DFT results

## spinel magnesium chromite
GGA-PBEsol results
remark: not the ground state
atomic volume: 10 A^3/atom
experimental value: volume 10.32 Å³/atom (293 K, diffraction)

## Al9Ni3Eu (#155)
PBE+U results
atomic volume: 17 A^3/atom

## Al2CuNi (#8)
GGA-PBE results
atomic volume: 13 A^3/atom

## Rb3Sb2Cl9 (#150)
LDA results
atomic volume: 29 A^3/atom

## Fe2Ti2Ba2As4O (#139)
PET-MAD-S 1.6 (machine-learned potential) results
atomic volume: 20 A^3/atom
experimental value: volume 20.16 Å³/atom (298 K, diffraction)

## BaSrTi2O6 (Amm2), -1% biaxial strain in the (010) plane
GGA-PBEsol results
atomic volume: 12 A^3/atom

## rutile (titanium dioxide), uniaxial strain ∥ [001]: -1.5%
GGA-PBEsol results
atomic volume: 10 A^3/atom
experimental value: unstrained TiO2 (P42/mnm): volume 10.41 Å³/atom (diffraction)

## HAsTe3 (R-3)
GGA-PBEsol results
atomic volume: 23 A^3/atom

## ordered Ge0.5Si0.5O2 (#82)
PET-OMat-S (machine-learned potential) results
atomic volume: 16 A^3/atom

## Heusler FeCo2Si
GGA-PBE results
atomic volume: 11 A^3/atom

## ordered SnS1.5Te0.5 (#156)
PBE+D3(BJ) results
atomic volume: 24 A^3/atom

## ZrNbN2 (P-3m1)
PET-OMat-S (machine-learned potential) results
atomic volume: 12 A^3/atom

## Cd6PbS7 (#160)
GGA-PBE results
atomic volume: 27 A^3/atom

## Al5BN3P3 (#8), under an applied pressure of 3 GPa
r²SCAN results
atomic volume: 14 A^3/atom

## delta-hafnium nitride
GGA-PBE results
atomic volume: 12 A^3/atom
experimental value: volume 11.53 Å³/atom (diffraction)

## RuCoNiAl6 (P3m1)
SevenNet-l3i5 (machine-learned potential) results
atomic volume: 16 A^3/atom

## Li4AsH (#88)
GGA-PBEsol results
atomic volume: 15 A^3/atom

## PdRuGe2 (#31), under biaxial strain of +1.5% in the (100) plane
RPBE results
atomic volume: 16 A^3/atom

## ZnCaGe2O6 (#123)
MACE-MPA-0 (machine-learned potential) results
atomic volume: 11 A^3/atom
experimental value: ZnCaGe2O6 (C2/c): volume 12.01 Å³/atom (298 K, diffraction)

## Al4CuPt (#123), under an applied pressure of 2.5 GPa
PET-OMat-S (machine-learned potential) results
atomic volume: 17 A^3/atom

## TiGe (#194)
GGA-PBE results
atomic volume: 22 A^3/atom

## InGa3P3Sb (Pmm2), +1.2% uniaxial strain along [100]
PET-OMat-S (machine-learned potential) results
atomic volume: 24 A^3/atom

## ordered InTe0.5S0.5 (#69)
LDA results
atomic volume: 27 A^3/atom

## ordered PbSe0.5Te0.5 (#115)
MACE-MPA-0 (machine-learned potential) results
atomic volume: 44 A^3/atom

## AlBaGe (#187)
GGA-PBEsol results
atomic volume: 27 A^3/atom

## ordered HgS0.625Se0.375 (#156), uniaxial strain ∥ [0001]: +1.6%
Stillinger-Weber (force field) results
atomic volume: 26 A^3/atom

## Sn2LaLiO6 (#121)
GGA-PBEsol results
atomic volume: 13 A^3/atom

## ordered GaAs0.625Sb0.375 (#8)
GGA-PBE results
atomic volume: 26 A^3/atom

## hexagonal-diamond germanium
rev-vdW-DF2 results
atomic volume: 24 A^3/atom
experimental value: Ge (Fd-3m): volume 22.64 Å³/atom (298 K, diffraction)

## rocksalt strontium sulfide
PET-OMAD-S (machine-learned potential) results
atomic volume: 27 A^3/atom
experimental value: volume 27.14 Å³/atom (diffraction)

## Pd2CoRuSi8 (#10)
LDA results
atomic volume: 14 A^3/atom

## beta-Pd3Mg (#221)
AM05 results
atomic volume: 15 A^3/atom